Calculations on lithium indium tin oxide (LiInSn<sub>2</sub>O<sub>6</sub>) [Pmm2] with mBJ yield a computed energy band gap of 2.8 eV.
With HSE06@PBE, we obtain for hafnium zirconium tin sulfide (HfZrSnS<sub>6</sub>) [P3m1] a computed energy band gap of 1.7 eV.
Calculations on Ti<sub>2</sub>TaCu<sub>3</sub> intermetallic [P3m1] (at 10 GPa) with PBEsol yield a computed energy band gap of 0.0 eV.
Calculations on CuIn2Al3O8 [Cm] (-1.5% biaxial strain in the (001) plane) with PBE+U yield a computed energy band gap of 0.0 eV.
With PBE+D3(BJ), we obtain for Pb<sub>2</sub>CO<sub>2</sub> [I-4m2] (using the Sn<sub>2</sub>CO<sub>2</sub> cell parameters) a computed energy band gap of 0.0 eV.
In the lab, unstrained SiO2 (P42/mnm) shows an optical gap of 8.75 eV (single crystal, 290 K, optical absorption threshold). Calculations on stishovite (SiO2) [P42/mnm] (+3.6% shear strain between [001] and [100]) with HSE06@PBE yield a computed energy band gap of 7.1 eV.
Calculations on iron silver tin antimonide (FeAgSnSb) [Pmn2<sub>1</sub>] with PBE yield a computed energy band gap of 0.0 eV.
In experiments on unstrained LiNbO3 (trigonal, R3c), the band gap is 4.0 eV. With HSE06@PBE, we obtain for ferroelectric LiNbO3 [R3c] (+0.8% uniaxial strain along [0001]) a computed energy band gap of 5.4 eV.
With LDA, we obtain for gold tin antimonide (AuSn<sub>2</sub>Sb<sub>2</sub>) [C222] a computed energy band gap of 0.0 eV.
Calculations on Si<sub>2</sub>CGe [P3m1] (-3% biaxial strain parallel to (0001)) with PBEsol yield a computed energy band gap of 0.0 eV.
Calculations on Hg2SSe [Cm] with HSE03 yield a computed energy band gap of 0.0 eV.
With PBE, we obtain for LuAlO<sub>3</sub> (LuAP) [R32] (using the InAlO<sub>3</sub> cell parameters) a computed energy band gap of 4.5 eV.
With r2SCAN, we obtain for tantalum gallium fluoride (TaGaF<sub>5</sub>) [Immm] a computed energy band gap of 0.0 eV.
In the lab, ZnO (adamantine, P63mc) shows a band gap of 3.3 eV (300 K). Calculations on rock-salt zinc oxide [Fm-3m] with TPSS yield a computed energy band gap of 0.9 eV.
With PBEsol, we obtain for V2MnSi [Fm-3m] a computed energy band gap of 0.0 eV.
Calculations on gallium aluminum phosphide (Ga<sub>2</sub>AlP<sub>3</sub>) [P3m1] (sheared by +3.6% between the [11-20] and [1-100] axes) with PBE yield a computed energy band gap of 1.4 eV.
With LDA, we obtain for GeGa<sub>2</sub>Te<sub>4</sub> [R-3m] (at 3 GPa) a computed energy band gap of 0.0 eV.
With rSCAN, we obtain for scandium gallium aluminum nitride (Sc<sub>3</sub>Ga<sub>2</sub>AlN<sub>6</sub>) [P3m1] a computed energy band gap of 3.0 eV.
When MgO (Fm-3m) is measured, the band gap is 7.6 eV. With HSE03, we obtain for wurtzite MgO [P63mc] a computed energy band gap of 4.8 eV.
With PBEsol, we obtain for NaLaZr2O6 [Imm2] (+2.4% biaxial strain in the (001) plane) a computed energy band gap of 3.6 eV.
With PBEsol, we obtain for sodium titanium oxide (Na<sub>2</sub>TiO<sub>3</sub>) [C2/c] (under uniaxial strain of +1% in the [001] direction, other dimensions fixed) a computed energy band gap of 3.4 eV.
Calculations on lithium lead tantalum oxide (Li<sub>2</sub>PbTa<sub>2</sub>O<sub>7</sub>) [I4/mmm] with HSE06@PBE yield a computed energy band gap of 3.9 eV.
Experiment gives unstrained Ba2YNbO6 (Fm-3m) a band gap of 3.8 eV (powder, diffuse reflectance). Calculations on Ba<sub>2</sub>YNbO<sub>6</sub> (BYNO) [Fm-3m] (sheared by +5.4% between the [110] and [001] axes) with HSE06@PBE yield a computed energy band gap of 4.7 eV.
Calculations on GeSi<sub>5</sub> [P3m1] (-1% [0001] uniaxial strain) with HSE06@PBE yield a computed energy band gap of 1.0 eV.
Calculations on β-Mg2P2O7 [C2/m] (-1.6% biaxial strain in the (001) plane) with PBE0@PBE yield a computed energy band gap of 8.5 eV.
With LDA, we obtain for HfTiSi2O8 [I-4m2] (-1.2% biaxial strain in the (001) plane) a computed energy band gap of 2.5 eV.
Experimentally, GaP0.2As0.8 (alloy, F-43m) has a band gap of 1.65 eV (300 K, direct, electroreflectance). With TPSS, we obtain for ordered GaP<sub>0.2</sub>As<sub>0.8</sub> [R3m] a computed energy band gap of 0.8 eV.
In experiments on unstrained SrHfO3 (cubic perovskite, Pm-3m), the band gap is 6.1 eV. With HSE06@PBE, we obtain for SrHfO3 [Imma] (+0.5% uniaxial strain along [100]) a computed energy band gap of 5.8 eV.
With HSE06, we obtain for HfSnO4 [Cmmm] a computed energy band gap of 3.8 eV.
With HSE06, we obtain for lead cadmium telluride (PbCd<sub>2</sub>Te<sub>3</sub>) [P3m1] (using the HgCd<sub>2</sub>Te<sub>3</sub> cell parameters) a computed energy band gap of 1.4 eV.
As measured, RbCl (NaCl type, Fm-3m) at ambient pressure has a band gap of 8.2 eV. Calculations on B1 rubidium chloride (at 1 GPa) with GW (G₀W₀@PBE) yield a computed energy band gap of 8.0 eV.
Calculations on Ta<sub>2</sub>NbGe<sub>3</sub>Si<sub>3</sub> [C2] with PBEsol yield a computed energy band gap of 0.0 eV.